HSE06 predicts that tetragonal Pb₄S₂SnTe₃ (space group #107) (+1.6% biaxial strain parallel to (001)) has a mean atomic volume of 32.3 Å³ per atom.

PBEsol predicts that tetragonal IrMnMoTa (space group #131) has a mean atomic volume of 14.8 Å³ per atom.

r²SCAN gives rhombohedral Bi₂CaSn₂ (space group #166) (-2% biaxial strain parallel to (101̄0)) a mean atomic volume of 31.7 Å³ per atom.

PBEsol gives rhombohedral Al₃Cu₃Ru (space group #160) a mean atomic volume of 13.3 Å³ per atom.

PET-OMat-S (machine-learned potential) gives cubic F₆KRe (space group #225) (+2% [110] uniaxial strain) a mean atomic volume of 24.0 Å³ per atom.

PET-OMat-S (machine-learned potential) gives rhombohedral B₂InO₆Sc (space group #148) a mean atomic volume of 10.6 Å³ per atom.

r²SCAN predicts that HfO2 (space group P42/nmc) has a mean atomic volume of 11.1 Å³ per atom. When HfO2 (P21/c) is measured, the volume is 11.53 Å³/atom (diffraction).

PET-MAD-S 1.6 (machine-learned potential) predicts that tetragonal Ca₃O₇Sn₂ (space group #139) has a mean atomic volume of 13.4 Å³ per atom.